First-principles data

## NaIO₃ [Pnma], V_O⁰ defect (site 2 of 2), 40-atom cell, from the pure elements
r2SCAN+D3(BJ) results
defect formation energy: 2.02 eV

## ordered Ba₀.₇₅Ca₀.₂₅ [P4/mmm]
SG4 results
density of states within about 0.4 eV of the Fermi level: 1.532 states/eV per atom

## HgC₄N₂H₄Br₂ [C2/m]
GW (G0W0 from r2SCAN) results
calculated widest gap near the Fermi level: 4.399 eV
calculated gap between filled and empty levels: 4.399 eV

## Hf7TiC8 [P4/mmm], neutral Hf vacancy (site 4 of 4), 32-atom cell
r2SCAN+D3(BJ)-ATM results
density of states within about 0.4 eV of the Fermi level: 0.226 states/eV per atom

## SrRhAuGa₂ [P4/nmm], Rh_Au⁰ defect, 30-atom cell
r²SCAN results
mean outward shift of the defect site's first shell of neighbours: -0.125 Å
largest shift of a host atom: 0.128 Å

## Ni4Cu3 [I4/mmm]
EAM (force field) results
elastic constant C44: 101.6 GPa
Poisson's ratio (Hill average): 0.323
longitudinal speed of sound in a polycrystal: 5.366 km/s
transverse speed of sound in a polycrystal: 2.746 km/s
elastic Debye temperature: 406.8 K

## CsK₂CdF₅ [Immm]
GGA-PBEsol results
bulk modulus: 38 GPa

## Ag₃Cu₂InSn₂ [Pm]
HISS results
remark: doubtful: it relaxed to a cell whose proportions differ from the given one's by over 8%
density of states within about 0.4 eV of the Fermi level: 0.231 states/eV per atom

## zinc-blende CdS [F-43m], Lu substituting for Cd, 1 in 16
HSE results
calculated widest gap near the Fermi level: 2.130 eV
calculated gap between filled and empty levels: 0.000 eV
experiment: undoped CdS (sphalerite, F-43m): band gap 2.42 eV (298 K)

## V₆Pb₂O [P3̄m1]
PBEsol+DMFT results
largest lasting moment of a d shell in the paramagnet: 0.250 μB
largest instantaneous moment of a d shell: 1.902 μB
mass enhancement of the quasiparticles: 1.441

## Ni₅Sn [R32], Zn_Ni defect (next to 9 Ni and 3 Sn), 1 in 20
TM results
spin polarisation near the Fermi level: -18.09 %
net spin moment of the cell: 2.838 μB
largest spin moment on one atom: 0.258 μB

## ScSbTe [Pnma], (100) surface, 15.0 Å film
HSE results
density of states within about 0.2 eV of the Fermi level: 0.216 states/eV per atom

## UCoAs₂ [P4/nmm]
CHGNet 0.3.0 (machine-learned potential) results
volume: 17.6 Å³/atom
experiment: volume 17.95 Å³/atom (diffraction)

## V₃WRu₂ [Cmmm]
GGA-PBEsol results
energy of formation: -0.23 eV/atom

## Y₃Au₅ [P6̄2m], (101̄0) face, 18.9 Å film
r2SCAN+SOC results
work function: 3.48 eV

## TiAl₃ [I4/mmm]
optB86b-vdW results
density of states within about 0.4 eV of the Fermi level: 0.390 states/eV per atom

## NbW3Se8 [Pmm2]
LAK results
density of states within about 0.4 eV of the Fermi level: 0.247 states/eV per atom

## AgCu5 [Amm2]
HISS results
density of states within about 0.2 eV of the Fermi level: 0.228 states/eV per atom

## stannite-type Cu₂HgSiTe₄, Mn_Si defect, 1 in 4
MACE-MPA-0 (machine-learned potential) results
substitution energy: 0.11 eV

## Ga₅Al₃As₂Sb₆ [Pm], Ga_Sb⁰ defect (site 6 of 6), 32-atom cell, from the pure elements
HSE results
remark: doubtful
defect formation energy: 1.71 eV

## Zn₄B₆O₁₃ [I4̄3m], Se_O defect (4-fold site), 7.69% Se
HSE results
calculated widest gap near the Fermi level: 6.138 eV
calculated gap between filled and empty levels: 6.138 eV
experiment: undoped Zn4B6O13 (I-43m): band gap 5.82 eV (powder, absorption spectroscopy)

## orthorhombic perovskite CuSeO₃, Te_Se defect, 12.5% Te
r²SCAN results
lattice constant a: 6.052 Å
lattice constant b: 7.256 Å
lattice constant c: 5.392 Å
mean distance from the doped site to its 3 nearest neighbours: 1.898 Å
change in volume per atom: 1.043 %

## InGa₃PSb₃ [P1], (010) face, 8.5 Å film
HSE results
calculated smallest direct gap: 1.642 eV

## Pt₂Pd₈Sn [C2/m], (001) face, 5.9 Å film
HSE results
work function: 5.00 eV

## Ti5Mo3N4 [Pmm2], Bi substituting for Mo (site 1 of 3), 1 in 6
TM results
density of states within about 0.4 eV of the Fermi level: 0.638 states/eV per atom

## Pd₂CuIn [P4/mmm], Bᵢ⁰ defect, 32-atom cell, from the pure elements
r2SCAN+SOC results
defect formation energy: 0.64 eV

## CaLaIr [Pnma]
HSE results
density of states within about 0.4 eV of the Fermi level: 0.421 states/eV per atom

## InAl₃As₃Sb [P3m1]
r²SCAN results
energy of formation: -0.44 eV/atom

## IrRh₂Pt [R3̄m], (112̄0) face, 5.4 Å film
HSE results
work function: 5.11 eV

## WMo₃S₆Se₂ [Imm2], S_Se⁰ defect, 24-atom cell, from the pure elements
DFT-LDA results
remark: doubtful: it includes the strain energy of another functional's geometry
defect formation energy: -0.56 eV

## Mg₃Ga₁₃ [Amm2], V_Ga⁰ defect (site 1 of 7), 32-atom cell
r2SCAN+rVV10 results
density of states within about 0.4 eV of the Fermi level: 0.365 states/eV per atom

## Tl2HgSiSe4 [I-42m], (001) surface, 13.4 Å film
WC results
work function: 5.45 eV